[MACE-MPA-0 (machine-learned potential)] Ir2Ni [P-3m1], -1% uniaxial strain along [11-20]: atomic volume = 13.4 Å3/atom
[r2SCAN] CuAgF6 [P312, no. 149]: atomic volume = 11.8 Å3/atom
[TM] W3Rh [Pm-3n]: atomic volume = 15.4 Å3/atom
[PBEsol] Na4H2ClBr [P2/m], at 6 GPa: atomic volume = 16.1 Å3/atom
[r2SCAN] TaTl3Se4 [I-43m, no. 217]: atomic volume = 31.7 Å3/atom
[PET-OMAD-S (machine-learned potential)] GaWHfC [P-3m1, no. 164]: atomic volume = 14.4 Å3/atom
[SG4] Al2CaS4 [I422, no. 97]: atomic volume = 21.0 Å3/atom
[SevenNet-0 (machine-learned potential)] Ga2Ag2SeSTe2 [P1, no. 1]: atomic volume = 27.7 Å3/atom
[SOGGA] TiNiSi [P63mc]: atomic volume = 13.0 Å3/atom [experiment: TiNiSi (Pnma): volume 13.19 Å³/atom (diffraction)]
[PBEsol] Mo3Sb [Pm-3n, no. 223]: atomic volume = 16.2 Å3/atom
[SevenNet-0 (machine-learned potential)] ordered Ba0.5Ca0.5As [P-6m2, no. 187]: atomic volume = 31.9 Å3/atom
[optB88-vdW] Al2Te5 [Cmc21]: atomic volume = 34.2 Å3/atom